Computed values

formula  space group  system  experiment  theory  remark  result
monoclinic Mo3WS6Se2  Pm  +1% axial strain along [010] at fixed cross-section  -  r2SCAN+D3(BJ)  -  avg. NN distance rNN 2.420 Å; shortest Se–X distance (X in the first shell) 2.523 Å; distance from Se to its farthest first-shell neighbor 2.531 Å
tetragonal In6BP5As2  I4mm  -  -  r2SCAN  -  cell volume per atom 20.9 Å³ per atom
FePdSi4  R-3m  -0.75% biaxial strain in the (0001) plane  -  r2SCAN  -  computed bandgap 0.00 eV
tetragonal RhCuAl4 intermetallic  P4/mmm  -  -  MS2  doubtful: it includes the strain energy of another functional's geometry  ΔHf -0.34 eV per atom
trigonal Be2Cd4S3Se3  P3m1  -  -  rSCAN  doubtful: it includes the strain energy of another functional's geometry  ΔHf -0.72 eV per atom
orthorhombic GeZr2O6  Immm  -  -  LDA  -  ΔHf -2.99 eV per atom
Ge2SSe  -  atomically thin sheet, +0.5% in-plane uniaxial strain perpendicular to the shortest lattice vector  -  PBEsol  without LO-TO splitting  highest Γ-point phonon frequency 309 cm⁻¹
monoclinic Al7P6As  Cm  -  -  r2SCAN+D3(BJ)-ATM  -  cell volume per atom 20.7 Å³ per atom
trigonal Te  -  -  highest zone-centre phonon 144 cm⁻¹ (crystalline tellurium (helical chains), Raman spectroscopy)  PET-OMat-S+D3(BJ) (machine-learned potential)  without LO-TO splitting  highest Γ-point phonon frequency 134 cm⁻¹
Zn2SeS  P-4m2  -1% biaxial strain in the (001) plane  -  PBE  -  cell volume per atom 21.6 Å³ per atom
orthorhombic RuCuAl2 intermetallic  Amm2  ε_biax = -3% in the (001) plane  -  PET-OMat-S (machine-learned potential)  -  strain energy per atom 16.12 meV per atom; mean in-plane stress (negative in compression) -6.307 GPa
orthorhombic PtSi  Pnma  -  volume 14.79 Å³/atom (diffraction)  MACE-MPA-0 (machine-learned potential)  -  cell volume per atom 15.2 Å³ per atom
orthorhombic gold bismuth hydride AuBiH4  Cmmm  under 1 GPa  -  optB88-vdW  -  cell volume per atom 13.1 Å³ per atom
monoclinic barium antimonide BaSb2  P21/m  ε_biax = -1.5% in the (001) plane  -  PBEsol  -  density of states within about 0.2 eV of the Fermi energy 0.200 states/eV per atom; strain energy per atom 2.922 meV per atom; mean in-plane stress (negative in compression) -0.850 GPa
Y2O3  P21/m  +0.75% biaxial strain in the (010) plane  -  GLLB-SC  -  electron effective mass 0.96 m_e
monoclinic NiPt7Ge4Si4  Pm  ε_biax = +1% in the (001) plane  -  PBE  -  density of states within about 0.4 eV of the Fermi energy 0.287 states/eV per atom; strain energy per atom 1.998 meV per atom; mean in-plane stress (negative in compression) 2.083 GPa